Crystal	Space group	System	Functional	Remark	Result	measured
La2ScAlO6	#123	-	GGA-PBE	-	ΔEf -3.3 eV/atom	-
HgCuMgO3	#25	pressurized to 12 GPa	SCAN	-	density of states N(E) averaged over approximately EF ± 0.4 eV 0.408 states/eV per atom	-
In4P3N	#215	-	LDA	-	HV (empirical estimate) 5.166 GPa; polycrystalline P-wave velocity 4.915 km/s; S-wave velocity of the polycrystalline material 2.541 km/s; θD from the mean sound velocity 301.4 K	-
HfTi3V2N6	#25	-	LDA	-	ΔEf -2.1 eV/atom	-
hexagonal cadmium telluride	-	-1% isotropic strain within the (0001) plane	PBE0@PBE	-	theoretical lowest direct bandgap 2.198 eV	CdTe (P63mc): band gap = 1.47 eV (film, UV-Vis absorption)
ordered Hf0.75Ti0.25O2	#221	-	GGA-PBEsol	-	CBM effective mass 1.47 m_e	-
inverse spinel magnesium gallate	#74	-1.6% uniaxial deformation along [010]	GGA-PBE	-	strain energy 2.123 meV per atom; uniaxial tensile stress (negative in compression) -4.081 GPa	-
VWO5	#107	pressurized to 4.5 GPa	GGA-PBEsol	-	cell volume per atom 16 Å^3/atom	-
ZrTa2	#139	+3% uniaxial deformation along [001]	PET-MAD-S 1.6 (machine-learned potential)	without LO-TO splitting	maximum zone-center phonon frequency (no LO-TO splitting) 144 1/cm	-
Ti3Ir3GeSi2	#174	-1% isotropic strain within the (0001) plane	GGA-PBE	-	density of states N(E) averaged over approximately EF ± 0.2 eV 0.655 states/eV per atom	-
GeSiO4	Cmmm	+1.6% biaxial strain in the (001) plane	SevenNet-l3i5 (machine-learned potential)	without LO-TO splitting	maximum zone-center phonon frequency (no LO-TO splitting) 822 1/cm	-
SnZnO2	#99	-	LDA	-	density of states N(E) averaged over approximately EF ± 0.4 eV 0.111 states/eV per atom	-
L12 TiNi3	Pm-3m	-	revPBE	-	cell volume per atom 12 Å^3/atom	TiNi3 (P63/mmc): volume = 11.67 Å³/atom (diffraction)
Ba2ZrTiO6	P4/mmm	at 8 GPa	HSE06	-	theoretical bandgap energy 3.8 eV	Ba2ZrTiO6 (alloy, Pm-3m) at ambient pressure: band gap = 3.3 eV (diffuse reflectance)
TaWCN	#160	-3% uniaxial deformation along [0001]	GGA-PBEsol	-	mean ε_trans 0.882 %	-
BiVAs2Cl2	#187	-	PBE+D3(BJ)	-	cell volume per atom 21 Å^3/atom	-
ordered Ga0.75Al0.25Sb	#1	Cm ordered phase, 42% dissimilar pairs	PBE+D3(BJ)	-	theoretical bandgap energy 0.2 eV	-
IrRh	#123	-1.5% isotropic strain within the (001) plane	GGA-PBE	-	cell volume per atom 14 Å^3/atom	-
yttrium oxide (Y2O3)	#114	+1.6% isotropic strain within the (110) plane	GGA-PBEsol	-	CBM effective mass 0.51 m_e	-
ordered Hf0.25Zr0.75O2	#38	pressurized to 5 GPa	GGA-PBE	-	cell volume per atom 11 Å^3/atom	-
MgCdSSe	P3m1	+1.2% uniaxial strain along [11-20]	PBE0@PBE	-	theoretical bandgap energy 3.3 eV	-
IrCu2	#139	-	GGA-PBEsol	-	c13 193.9 GPa; c33 231.2 GPa; c44 119.9 GPa	-
Mg10GeBi	C2	-	PBE+D3(BJ)	-	ΔEf 0.0 eV/atom	-
InGaAl2Sb4	#156	-2% isotropic strain within the (0001) plane	r²SCAN	-	theoretical lowest direct bandgap 0.515 eV	-
BaCa2Ti3O9	#65	pressurized to 6 GPa	rigid-ion Morse (force field)	-	cell volume per atom 11 Å^3/atom	-
Bi2Sb4Te9	-	two-dimensional crystal, strained +1% along both in-plane axes	HSE06@PBE	-	electron affinity 4.4 eV	-
ordered CdS0.5Se0.5	#8	Cm ordered phase, 44% dissimilar pairs	r²SCAN	-	cell volume per atom 27 Å^3/atom	-
Zn5S4Se	R3m	-	PET-OMat-S (machine-learned potential)	-	ΔEf -0.8 eV/atom	-
bismuth thiophosphate (BiPS4)	#63	-	LDA	-	theoretical lowest direct bandgap 1.215 eV	-
RbHf2PCl6	P4/mmm	-	PET-OMat-S (machine-learned potential)	-	ΔEf -1.1 eV/atom	-
ordered Ga0.8Al0.2P	#160	-	vdW-DF-C09	-	harmonic average of the effective mass of holes over crystal directions 0.218 m_e	-
Sn3S2Se4	#12	-	r2SCAN+D3(BJ)-ATM	-	theoretical bandgap energy 1.2 eV	-